{"formula": "ZnPbBiSb", "sg": "R3m, no. 160", "xc": "r2SCAN+rVV10", "calculated band-gap energy [eV]": 0.00}
{"formula": "BaIn2P2", "sg": "P21/m, no. 11", "xc": "HSE", "net magnetic moment μ [μ_B/atom]": 0.00}
{"formula": "PbLa2O2", "sg": "I4/mmm, no. 139", "xc": "r2SCAN+rVV10, for the best-conducting or the mean polarisation", "Epl of the lowest plasmon mode (best-conducting or average polarization) [eV]": 2.00}
{"formula": "ErVO4", "sg": "I41/amd, no. 141", "xc": "r²SCAN", "B0 [GPa]": 150, "experiment": "bulk modulus 134 GPa (single crystal, single-crystal XRD in helium)"}
{"formula": "MnInTeO6", "sg": "Pc, no. 7", "xc": "r2SCAN+U", "ΔEf [eV per atom]": -1.64}
{"formula": "fluorcaphite (SrCa4(PO4)3F)", "xc": "r²SCAN", "B0 [GPa]": 93}
{"formula": "Pr3CdN", "sg": "Pm-3m, no. 221", "xc": "r²SCAN", "ΔEf [eV per atom]": -0.79}
{"formula": "SbSiTe3", "sg": "R-3", "xc": "perturbation theory (r2SCAN)", "electronic contribution to the dielectric constant as entered in AMSET": 15.6}
{"formula": "AgNb3O8", "sg": "Ibam, no. 72", "xc": "r²SCAN", "atomic volume [A^3/atom]": 11.2, "experiment": "volume 11.16 Å³/atom (diffraction)"}
{"formula": "Sb2TeSe2", "sg": "C2/m", "case": "(401) surface", "xc": "r2SCAN+rVV10", "surface energy γ [J/m2]": 0.23}
{"formula": "pyrochlore Ho2Sn2O7", "xc": "DD-r2SCANH", "remark": "4f levels left out", "Eg^dir − Eg (DD-r2SCANH) [eV]": 0.00}
{"formula": "Cu2SeCl", "sg": "I-42d", "xc": "HSE", "net magnetic moment μ [μ_B/atom]": 0.25}